DFT-HSE06 gives tetragonal CdAg₂I₄ (I4̄2m) a ρ of 4.971 g/cc, a ⟨dNN⟩ of 2.833 angstrom, a unit-cell parameter a of 6.605 angstrom, a unit-cell parameter c of 12.80 angstrom and an average nearest-neighbor distance at the 4-coordinate Cd site of 2.821 angstrom.

DFT-r2SCAN predicts that C15 TiCo2 (Fd-3m) (+1% biaxial strain in the (110) plane) has a ρ of 7.637 g/cc, a ⟨dNN⟩ of 2.456 angstrom, a min. Ti–1NN distance of 2.719 angstrom, a distance from titanium to the furthest atom in its first coordination sphere of 2.871 angstrom and an out-of-plane strain normal to (110) of -0.721 %.

DFT-r2SCAN predicts that trigonal Ni₂HfAs₂ (P3̄m1) has a ρ of 9.380 g/cc, a ⟨dNN⟩ of 2.388 angstrom, a unit-cell parameter a of 3.933 angstrom, a unit-cell parameter c of 5.890 angstrom and an average nearest-neighbor distance at the 4-coordinate Ni site of 2.317 angstrom.

DFT-r2SCAN predicts that ZrVNb2N4 (Pmm2) has a ρ of 7.584 g/cc, a ⟨dNN⟩ of 2.172 angstrom, a unit-cell parameter a of 2.977 angstrom, a lattice parameter b of 5.469 angstrom, a unit-cell parameter c of 5.164 angstrom and an average nearest-neighbor distance at the 6-coordinate V site of 2.158 angstrom.

DFT-HSE06 gives monoclinic CaInO₂I (C2/m) a ρ of 5.015 g/cc, a ⟨dNN⟩ of 2.379 angstrom, a unit-cell parameter a of 11.30 angstrom, a lattice parameter b of 4.044 angstrom, a unit-cell parameter c of 9.307 angstrom and an interaxial angle β in the conventional cell of 102.1 deg.

DFT-PBEsol predicts that tetragonal ordered CeMnSi₀.₂₅Ge₀.₇₅ (I4mm) has a ρ of 7.707 g/cc, a ⟨dNN⟩ of 2.533 angstrom, a unit-cell parameter a of 5.872 angstrom, a unit-cell parameter c of 12.82 angstrom, an average nearest-neighbor distance around Si (CN = 4) of 2.361 angstrom and an average nearest-neighbor distance around Ge (CN = 4) of 2.430 angstrom.

DFT-r2SCAN gives CdSbP (I212121) a ρ of 5.508 g/cc, a ⟨dNN⟩ of 2.569 angstrom, a unit-cell parameter a of 4.814 angstrom, a lattice parameter b of 7.551 angstrom, a unit-cell parameter c of 8.795 angstrom and an average nearest-neighbor distance at the 2-coordinate Sb site of 2.537 angstrom.

DFT-PBEsol gives monoclinic In₂CrN₃ (C2/m) a ρ of 7.859 g/cc, a ⟨dNN⟩ of 2.191 angstrom, a unit-cell parameter a of 14.01 angstrom, a lattice parameter b of 3.185 angstrom, a unit-cell parameter c of 3.147 angstrom and an interaxial angle β in the conventional cell of 103.0 deg.

DFT-r2SCAN predicts that rhombohedral Cd₂Al₂O₅ (R3m) has a ρ of 5.668 g/cc, a ⟨dNN⟩ of 1.976 angstrom, a unit-cell parameter a of 3.162 angstrom, a unit-cell parameter c of 36.41 angstrom and an Al-site bond distance averaged over the first neighbor shell of 1.951 angstrom.

DFT-PBEsol predicts that triclinic AgZn₃InTe₅ (P1) has a ρ of 5.884 g/cc, a ⟨dNN⟩ of 2.648 angstrom, a unit-cell parameter a of 7.203 angstrom, a lattice parameter b of 7.571 angstrom, a unit-cell parameter c of 11.57 angstrom and an average nearest-neighbor distance at the 4-coordinate Te site of 2.688 angstrom.

DFT-r2SCAN predicts that orthorhombic ordered Cs₀.₂₅Rb₀.₅Li₀.₂₅F (Imm2) has a ρ of 3.971 g/cc, a ⟨dNN⟩ of 2.307 angstrom, a unit-cell parameter a of 3.889 angstrom, a lattice parameter b of 6.396 angstrom, a unit-cell parameter c of 13.00 angstrom and an average nearest-neighbor distance at the 4-coordinate Li site of 1.982 angstrom.

DFT-r2SCAN gives triclinic BeZnGe₂Sb₃P (P1) a ρ of 5.200 g/cc, a ⟨dNN⟩ of 2.363 angstrom, a unit-cell parameter a of 5.808 angstrom, a lattice parameter b of 5.833 angstrom, a unit-cell parameter c of 7.091 angstrom and an average nearest-neighbor distance at the 4-coordinate Ge site of 2.578 angstrom.

DFT-r2SCAN gives rhombohedral ordered In₀.₇₅Al₀.₂₅As₀.₂₅Sb₀.₇₅ (R3m) a ρ of 5.260 g/cc, a ⟨dNN⟩ of 2.704 angstrom, a unit-cell parameter a of 4.490 angstrom, a unit-cell parameter c of 44.03 angstrom and an average nearest-neighbor distance at the 4-coordinate Al site of 2.707 angstrom.

DFT-r2SCAN predicts that tetragonal ordered Hg₀.₄Zn₀.₆S₀.₈Se₀.₂ (I4̄m2) has a ρ of 5.925 g/cc, a ⟨dNN⟩ of 2.422 angstrom, a unit-cell parameter a of 3.958 angstrom, a unit-cell parameter c of 28.79 angstrom and an average nearest-neighbor distance at the 4-coordinate Hg site of 2.597 angstrom.

DFT-r2SCAN gives tetragonal Rb₂HgSnTe₄ (I4̄2m) a ρ of 4.500 g/cc, a ⟨dNN⟩ of 2.981 angstrom, a unit-cell parameter a of 6.514 angstrom, a unit-cell parameter c of 17.40 angstrom and an average nearest-neighbor distance at the 4-coordinate Rb site of 3.555 angstrom.

DFT-PBEsol predicts that monoclinic ordered Cs₀.₂Rb₀.₂Li₀.₆I (Cm) has a ρ of 4.008 g/cc, a ⟨dNN⟩ of 2.941 angstrom, a unit-cell parameter a of 16.15 angstrom, a lattice parameter b of 4.622 angstrom, a unit-cell parameter c of 10.77 angstrom and an interaxial angle β in the conventional cell of 115.7 deg.

DFT-r2SCAN predicts that orthorhombic IrPt₃ (Cmmm) has a ρ of 21.50 g/cc, a ⟨dNN⟩ of 2.762 angstrom, a unit-cell parameter a of 5.525 angstrom, a lattice parameter b of 7.802 angstrom, a unit-cell parameter c of 2.785 angstrom and an average nearest-neighbor distance at the 12-coordinate Pt site of 2.769 angstrom.

DFT-r2SCAN predicts that CdTe (-2% biaxial strain in the (110) plane) has a ρ of 5.774 g/cc, a ⟨dNN⟩ of 2.814 angstrom, a min. Te–1NN distance of 2.814 angstrom, a distance from tellurium to the furthest atom in its first coordination sphere of 2.828 angstrom and an out-of-plane strain normal to (110) of 1.936 %. Experiment gives unstrained CdTe (F-43m) a density of 5.85 g/cm³ (300 K).

DFT-r2SCAN predicts that MoP2 (C2/m) has a ρ of 5.969 g/cc, a ⟨dNN⟩ of 2.391 angstrom, a unit-cell parameter a of 8.478 angstrom, a lattice parameter b of 3.170 angstrom, a unit-cell parameter c of 7.491 angstrom and an interaxial angle β in the conventional cell of 119.2 deg. Experimentally, MoP2 (C2/m) has c = 7.472 Å (X-ray diffraction, on the paper's own axes).

DFT-r2SCAN gives rhombohedral AlPbP (R3m) a ρ of 5.698 g/cc, a ⟨dNN⟩ of 2.502 angstrom, a unit-cell parameter a of 3.797 angstrom, a unit-cell parameter c of 37.14 angstrom and an average nearest-neighbor distance at the 4-coordinate Pb site of 3.315 angstrom.

DFT-r2SCAN predicts that hexagonal ScHfN (P6̄m2) has a ρ of 8.511 g/cc, a ⟨dNN⟩ of 2.365 angstrom, a unit-cell parameter a of 3.164 angstrom, a unit-cell parameter c of 10.69 angstrom and a Hf-site bond distance averaged over the first neighbor shell of 2.923 angstrom.

DFT-r2SCAN gives tetragonal BaCuGe₃ (I4mm) a ρ of 6.563 g/cc, a ⟨dNN⟩ of 2.710 angstrom, a unit-cell parameter a of 4.553 angstrom, a unit-cell parameter c of 10.22 angstrom and a ⟨dNN⟩ for Ge of 2.541 angstrom.

DFT-PBEsol gives SiGeO4 (C2221) a ρ of 3.113 g/cc, a ⟨dNN⟩ of 1.649 angstrom, a unit-cell parameter a of 7.076 angstrom, a lattice parameter b of 7.081 angstrom, a unit-cell parameter c of 7.014 angstrom and an average nearest-neighbor distance around Si (CN = 4) of 1.631 angstrom.

DFT-r2SCAN predicts that trigonal In₃Ga₃As₄P₂ (P3m1) has a ρ of 5.127 g/cc, a ⟨dNN⟩ of 2.484 angstrom, a unit-cell parameter a of 4.112 angstrom, a unit-cell parameter c of 20.25 angstrom and an average nearest-neighbor distance at the 4-coordinate P site of 2.494 angstrom.

DFT-r2SCAN predicts that In3Al2P4Sb (Imm2) has a ρ of 4.249 g/cc, a ⟨dNN⟩ of 2.492 angstrom, a unit-cell parameter a of 4.131 angstrom, a lattice parameter b of 4.158 angstrom, a unit-cell parameter c of 29.32 angstrom and an average nearest-neighbor distance at the 4-coordinate P site of 2.506 angstrom.

DFT-r2SCAN gives orthorhombic Sc₂Pd₂CuAu (Amm2) a ρ of 9.284 g/cc, a ⟨dNN⟩ of 2.762 angstrom, a unit-cell parameter a of 4.818 angstrom, a lattice parameter b of 4.844 angstrom, a unit-cell parameter c of 8.633 angstrom and an average nearest-neighbor distance at the 10-coordinate Cu site of 2.825 angstrom.

DFT-r2SCAN gives monoclinic ZrGe₂O₆ (Cm) a ρ of 5.622 g/cc, a ⟨dNN⟩ of 1.863 angstrom, a unit-cell parameter a of 9.528 angstrom, a lattice parameter b of 3.594 angstrom, a unit-cell parameter c of 6.594 angstrom and an interaxial angle β in the conventional cell of 119.5 deg.

DFT-r2SCAN predicts that rhombohedral CaLaZr₂O₆ (R32) has a ρ of 5.566 g/cc, a ⟨dNN⟩ of 2.166 angstrom, a unit-cell parameter a of 5.842 angstrom, a unit-cell parameter c of 13.85 angstrom and an average nearest-neighbor distance at the 6-coordinate Zr site of 2.115 angstrom.

DFT-r2SCAN predicts that hexagonal Mg₄IrCuIn₂ (P6̄m2) has a ρ of 6.255 g/cc, a ⟨dNN⟩ of 2.712 angstrom, a unit-cell parameter a of 4.578 angstrom, a unit-cell parameter c of 8.522 angstrom and an average nearest-neighbor distance at the 11-coordinate Cu site of 2.904 angstrom.

DFT-PBEsol gives rhombohedral Ge₄CuSSe₄ (R3m) a ρ of 5.562 g/cc, a ⟨dNN⟩ of 2.534 angstrom, a unit-cell parameter a of 3.791 angstrom, a unit-cell parameter c of 50.52 angstrom and an average nearest-neighbor distance at the 3-coordinate Cu site of 2.201 angstrom.

DFT-r2SCAN gives Hf4PbGe (I422) a ρ of 13.03 g/cc, a ⟨dNN⟩ of 2.853 angstrom, a unit-cell parameter a of 6.782 angstrom, a unit-cell parameter c of 5.509 angstrom and an average nearest-neighbor distance at the 10-coordinate Ge site of 2.889 angstrom.

r2SCAN+D3(BJ) predicts that tetragonal Nb₂Te (P4/nmm) has a ρ of 8.132 g/cc, a ⟨dNN⟩ of 2.857 angstrom, a unit-cell parameter a of 3.473 angstrom, a unit-cell parameter c of 10.61 angstrom and a Nb-site bond distance averaged over the first neighbor shell of 3.081 angstrom.